DFT results

1. CdCuAgGeSe4 (I-4), Zn substituting for Ag (Zn_Ag), 1 of 4 replaced: SevenNet-0 (machine-learned potential) substitution energy -0.82 eV
2. Zr3Fe2Au, (101) film, about 9 Å thick (on the ordered crystal's own axes): HSE06 hybrid DFT mean density of states in a window of roughly ±0.2 eV centred on EF 0.639 states/eV per atom
3. YScIn2N4 (P21/m): SOGGA (remark: doubtful) hole effective mass mh* harmonically averaged over directions 0.503 m_0
4. silver antimony disulfide(010) (Pnma), 9.6 Å thick: r2SCAN+D3(BJ)-ATM+SOC (remark: doubtful: it includes the strain energy of another functional's geometry) surface energy per unit area 0.34 J m⁻²
5. Pd2SrP4(100) (I4/mmm), 13.8 Å thick: HSE06 hybrid DFT (remark: doubtful) electron affinity 4.05 eV
6. orthorhombic tungsten diphosphide, Pb substituting for W (Pb_W), 1 of 12 replaced: DFT-LDA (remark: doubtful: it includes the strain energy of another functional's geometry) substitution energy 5.63 eV
7. Sc2SbBi (P63/mmc), P substituting for Sb (P_Sb), 25% P-doped: r2SCAN meta-GGA lattice parameter a 4.146 Å, c 13.72 Å, average nearest-neighbor distance at the 6-coordinate dopant site 2.756 Å, relative change in mean atomic volume -3.703 %
8. VTiC (I-4m2), neutral C vacancy defect (Va_C) (next to 2 Ti and 4 V), 30-atom simulation cell: MS1 (remark: doubtful: the average over energy may be far from the value at the Fermi level itself, and can even change the other way) mean density of states in a window of roughly ±0.4 eV centred on EF 0.639 states/eV per atom
9. Be2CaN2 (I4/mcm): r2SCAN meta-GGA atomic volume 10.5 Å³ per atom; vs experiment: volume 10.64 Å³/atom (diffraction)
10. In3MgSr (F222): r2SCAN meta-GGA atomic volume 27.9 Å³ per atom
11. Fe3Y2Si(10-10) (P63/mmc), 4.4 Å thick: DFT (PBEsol) mean nearest-neighbour (NN) spacing 2.479 Å, film thickness t from the outermost nuclear positions 3.274 Å, min. internuclear distance 2.230 Å
12. Mn2La3N5 (Immm): DFT (PBEsol) (remark: not the ground state) lattice parameter a 3.607 Å, lattice constant b 3.746 Å, c 20.40 Å, density ρ 7.188 g/cm³, mean nearest-neighbour (NN) spacing 2.100 Å, min. internuclear distance 1.873 Å